Simulation summary

TaMn₂S₆ [C2/m] was studied in DFT-HSE06, where its calculated band gap equals 0.00 eV. Within HISS, Na₂NiPd₂ [C2/m] is found to have a calculated band gap of 0.00 eV. Within HSE12s, HfTe [P6̄m2] (at 4 GPa) is found to have a calculated band gap of 0.00 eV. NiCu₂ [P3̄m1] (ε = +2.25% along [112̄0], all other strain components zero) was studied in DFT-HSE06, where its calculated band gap equals 0.00 eV. Within HISS, CoMgSb [F4̄3m] is found to have a calculated band gap of 0.00 eV. YAl₃Hf₂N₄ [Cm] was studied in HSE06+D3(BJ), where its calculated band gap equals 0.00 eV. BaRa₃F₈ [Pm3̄m] was studied in optB88-vdW, where its calculated band gap equals 5.97 eV. NbVO₅ [Ama2] was studied in DFT-HSE06, where its calculated band gap equals 3.56 eV. K₃NbO₄ [I4/mmm] was studied in DFT-HSE06, where its calculated band gap equals 1.90 eV. Within M06, GaAlBSbP₂ [C2] is found to have a calculated band gap of 1.65 eV. Within DFT-r2SCAN, AlBSb₂ [Pmn2₁] (remark: doubtful: the gap is so narrow that the bands may be crossed or inverted) is found to have a calculated band gap of 0.10 eV. RuPdSi [F4̄3m] was studied in LDA (VWN), where its calculated band gap equals 0.00 eV. Within mTASK, Ti₂Ru₃Bi₂ [R3m] is found to have a calculated band gap of 0.32 eV. Ti₆O [P3̄1m] (ε = +2% along [112̄0], all other strain components zero) was studied in HISS, where its calculated band gap equals 0.00 eV. Within MN15, MgZnGeO₄ [Imma] is found to have a calculated band gap of 6.27 eV. Rb₂SrCaAs₂ [P4̄m2] was studied in DFT-HSE06, where its calculated band gap equals 1.73 eV. Within PBEsol+DMFT, CsCuO2 [Cmcm] is found to have a calculated band gap of 1.80 eV. MgHg₃S₄ [P4̄3m] was studied in evGW0@r2SCAN, where its calculated band gap equals 1.18 eV. Within HSE12, HgIn₂TeSe₃ [Cm] is found to have a calculated band gap of 1.48 eV. HfCuZn [P-6m2] was studied in MS0, where its calculated band gap equals 0.00 eV. PtSnSeS2 [C2/m] (-0.75% biaxial strain in the (010) plane) was studied in DFT-HSE06, where its calculated band gap equals 2.01 eV. Within DFT-HSE06, Mg₃Pd₄In₂ [P3̄m1] is found to have a calculated band gap of 0.00 eV. Na₂La₂SSe₃ [P3m1] was studied in GW (G₀W₀@r2SCAN), where its calculated band gap equals 3.19 eV. In4AlPSb4 [R3m] was studied in BLYP, where its calculated band gap equals 0.00 eV. In₄P₃Sb [Amm2] was studied in DFT-PBEsol, where its calculated band gap equals 0.00 eV. PdAl₂ [Fm3̄m] (+2.4% (001) biaxial strain) was studied in DFT-HSE06, where its calculated band gap equals 0.00 eV. Within DFT (LDA), TaVMoP₃ [Cm] is found to have a calculated band gap of 0.00 eV. RuRh [Pmmn] (on the lattice of RuPt) was studied in r2SCAN+SOC, where its calculated band gap equals 0.00 eV. InGaAl₂N₄ [Amm2] was studied in DD-RSH-CAM, where its calculated band gap equals 3.29 eV. Measurements on unstrained AgAlS2 (chalcopyrite, I-42d) find a band gap of 3.13 eV. silver aluminum disulfide [P3m1] (+1% (101̄0) biaxial strain) was studied in DFT-PBEsol, where its calculated band gap equals 1.68 eV. Experiment gives Ga0.2In0.8N (alloy, P63mc) a band gap of 0.98 eV (film, 10 K, photoluminescence). In₄GaN₅ [R3̄m] (in the Sc₄GaN₅ lattice) was studied in CAM-B3LYP, where its calculated band gap equals 4.97 eV. Within GW (G₀W₀@r2SCAN), InScGe₂O₇ [C2] is found to have a calculated band gap of 5.21 eV.